DFT results

r2SCAN50 gives CsSnBiBr6 in P-31c a computed band gap of 5.52 eV.

r²SCAN gives Zr substituting for Hf in HfRh3B in Pm-3m (1 in 7) a lattice constant a of 4.098 Å, a mean distance from the doped site to its 12 nearest neighbours of 2.906 Å and a change in volume per atom of 0.144 %.

vdW-DF-C09 predicts that a neutral Rh-on-Sb antisite in RhGaSb in F-43m (24-atom cell) has a density of states within about 0.4 eV of the Fermi level of 0.477 states/eV per atom.

rVV10 gives a free-standing 2D crystal of vanadium cadmium bromide V2CdBr6 in #12 (1-layer) (remark: not the ground state) an ionization potential of 4.88 eV.

HSE gives the Ti-Ta-W compound TiTaW2 in #216 a computed band gap of 0.00 eV.

r²SCAN gives the (100) surface of Y-Pt-Au compound YPtAu2 in #139 (8.1 Å thick film) a computed band gap of 0.00 eV.

r2SCAN+SOC predicts that a neutral titanium-site vacancy (site 4 of 5) in Ti-Ag-Zn compound Ti12AgZn3 in #123 (32-atom cell, chemical potentials of the pure elements) (remark: doubtful: it includes the strain energy of another functional's geometry) has a formation energy of 2.10 eV.

MS1 gives the (110) surface of Mg-Ti-Au compound MgTiAu4 in #123 (9.6 Å thick film) a work function of 4.51 eV.

GGA-PBEsol gives the (110) surface of Ni-Cu-Al compound Ni5CuAl4 in #123 (6.1 Å thick film) a surface energy of 1.82 J/m².

SevenNet-0 (machine-learned potential) gives PtSnV2S7Te in #8 a volume of 21.2 Å³ per atom.

HSE gives the Ba-Ag-Zn compound Ba2AgZn3 in #69 a density of states within about 0.4 eV of the Fermi level of 0.593 states/eV per atom.

r2SCAN+D3(BJ) gives arsenic substituting for sulfur in V2CS2 in #166 (1 of 14 replaced) a substitution energy of 1.33 eV.

LDA predicts that a neutral zinc-site vacancy (next to 3 S and 1 Se) in Zn3Cd2S2Se3 in #8 (30-atom cell, chemical potentials of the pure elements) (remark: doubtful: it includes the strain energy of another functional's geometry) has a formation energy of 3.66 eV.

HSEsol predicts that the Rb3O4F (100) surface in #139 (10.1 Å thick film) has a work function of 4.12 eV.

r²SCAN gives the Sc-Co-Ga compound Sc5Co4Ga in #123 (remark: doubtful) a spin polarisation near the Fermi level of 19.07 %.

HSE gives the La2SrS2F4 (100) surface in #139 (6.0 Å thick film) a computed smallest direct gap of 2.410 eV.

r²SCAN gives the (101) surface of Ta-Al compound TaAl6 in #139 (8.4 Å thick film) a surface energy of 1.48 J/m².

HSE predicts that the rubidium vanadium selenide RbVSe2 in #70 (remark: doubtful: the run may have ended in a false, metastable or unconverged electronic or spin state) has a density of states within about 0.4 eV of the Fermi level of 0.005 states/eV per atom and a largest spin moment on one atom of 1.867 μB.

rVV10 predicts that germanium substituting for titanium in 1T-TiS2 (1 of 9 replaced) has a density of states within about 0.4 eV of the Fermi level of 0.233 states/eV per atom.

PET-OMAD-S (machine-learned potential) gives the wurtzite CuH (11-20) surface (4.2 Å thick film) a surface energy of 0.73 J/m².

GGA-PBEsol gives Au substituting for Ni in Rb2NiAs2 in C2/c (1 in 6) a substitution energy of 0.45 eV.

HISS gives BaPt2Ga2 in P4/nmm a computed band gap of 0.00 eV.

HSE gives a neutral sulfur-on-silicon antisite defect in Ba2SiS4 in #11 (28-atom cell, chemical potentials of the pure elements) (remark: doubtful: it includes the strain energy of another functional's geometry) a formation energy of 4.72 eV.

PET-OMat-S (machine-learned potential) predicts that arsenic substituting for selenium (site 2 of 3) in Pb7S4Se3 in #1 (1 of 6 replaced) has a substitution energy of 1.36 eV.

LDA predicts that the (110) surface of titanium rhodium arsenide TiRhAs in #216 (6.2 Å thick film) (remark: doubtful: it includes the strain energy of another functional's geometry) has a surface energy of 2.07 J/m².

GGA-PBEsol predicts that the strontium nickel germanide SrNiGe2 in #166 has a density of states within about 0.4 eV of the Fermi level of 0.354 states/eV per atom.

Experimentally, undoped Si (4-layer polytype, P63/mmc) has a band gap of 1.2 eV (optical transmission). HSE gives Pt substituting for Si in hexagonal diamond Si in P63/mmc (1 in 48) (remark: doubtful: the step to a band edge, which was taken from another method's bands, may not hold here) a computed widest gap near the Fermi level of 0.653 eV and a computed gap between filled and empty levels of 0.653 eV.

PET-MAD-S 1.6 (machine-learned potential) predicts that Bi substituting for Sb (next to 4 Ga) in Ga5AlAs4Sb2 in P3m1 (1 in 8) has a substitution energy of 0.62 eV.

GGA-PBEsol predicts that the V-Co-Ru compound V2CoRu in #123 has a computed band gap of 0.00 eV.

GGA-PBEsol predicts that a neutral selenium-site vacancy in a sheet of VHfS2Se2 (36-atom supercell) has a density of states within about 0.4 eV of the Fermi level of 0.427 states/eV per atom, a spin polarisation near the Fermi level of 45.04 %, a net spin moment of the cell of 7.595 μB and a largest spin moment on one atom of 1.294 μB.

HSE gives the RbPS3 (110) surface in #71 (16.1 Å thick film) a mean distance to the nearest neighbour of 2.310 Å, a distance between the film's outermost nuclei of 13.56 Å and a shortest distance between two atoms of 1.969 Å.

optB88-vdW predicts that Y2AgSn in P4/mmm has a density of states within about 0.4 eV of the Fermi level of 0.801 states/eV per atom.